| crystal | symmetry | theory | result | experiment |
|---|---|---|---|---|
| LiSb(CO3)2 | R-3 | HSE06, on the structure from r2SCAN | high-frequency dielectric constant (HSE06) 3.74 | - |
| Ca3AgHg2Pb3 | P-6m2 | r2SCAN | magnetic moment per atom 0.00 μ_B/atom | - |
| MgCdGeSe4 | I-4 | GW (G0W0 from r2SCAN) | calculated energy band gap 2.71 eV | - |
| HoP | Fm-3m | PBEsol, at 300 K with vibrations | V(300 K) from PBEsol including phonons 21.72 Å³/atom | volume = 22.26 Å³/atom (diffraction) |